First-principles data

We ran hybrid DFT (HSE06) on ordered Sn₀.₅Ge₀.₅Se₂ (space group #164) and found that its calculated electronic band gap is 0.57 eV.
Experimentally, FeWO4 (P2/c) has a volume of 11.26 Å³/atom (diffraction). We ran DFT-PBE on ferberite (FeWO4) (space group P2/c) (spins ferromagnetic) and found that its cell volume per atom is 11.3 Å³ per atom.
We ran DFT-PBEsol on ScInO₃ (space group #148) ((0001) in-plane biaxial strain of +1%) and found that its lowest optical phonon frequency at Γ (imaginary shown as negative) is 126.0 cm^-1, its average electronic part of the relative permittivity is 4.461, its zero-frequency electronic refractive index (directional average) is 2.112 and its Δn (n_e − n_o) is -0.174.
When ScFe6Ga6 (Immm) is measured, the volume is 13.99 Å³/atom (diffraction). We ran DFT-PBE on ScFe₆Ga₆ (space group #71) and found that its cell volume per atom is 13.9 Å³ per atom.
We ran hybrid DFT (HSE06) on β-MoSi₂ and found that its calculated lowest direct band-gap energy E_dir is 1.108 eV.
When TiO₂-B (-1.5% uniaxial strain parallel to [010]) is calculated with Buckingham (force field), the E_strain is 2.568 meV atom⁻¹ and the uniaxial stress (+ tensile, − compressive) is -4.630 GPa.
We ran DFT-PBE on NaLiO (space group #194) and found that its energy relative to the F4̄3m phase is -78.33 meV atom⁻¹.
We ran DFT (LDA) on Pb₃C₂Ge (space group #8) and found that its density of states within about 0.4 eV of the Fermi energy is 0.275 states/eV per atom.
When RuCo₃Si₈ (space group #166) (at a pressure of 8 GPa) is calculated with revTPSS, the density of states within about 0.4 eV of the Fermi energy is 0.321 states/eV per atom.
We ran DFT-PBEsol on Pb₂ZrTiO₆ (space group #107) ((001) in-plane biaxial strain of +1.5%, no out-of-plane cell relaxation) and found that its E_strain is 5.698 meV atom⁻¹ and its mean biaxial stress (tension positive) is 4.821 GPa.
We ran DFT (r2SCAN) on an isolated sheet of VS₂ (ε_biax = +1.2% in plane) (remark: doubtful) and found that its density of states within about 0.2 eV of the Fermi energy is 0.311 states/eV per atom and its maximum atom-resolved spin moment is 0.930 μ_B.
When PbZn₄S₅ (space group #119) is calculated with B3LYP, the calculated lowest direct band-gap energy E_dir is 2.903 eV.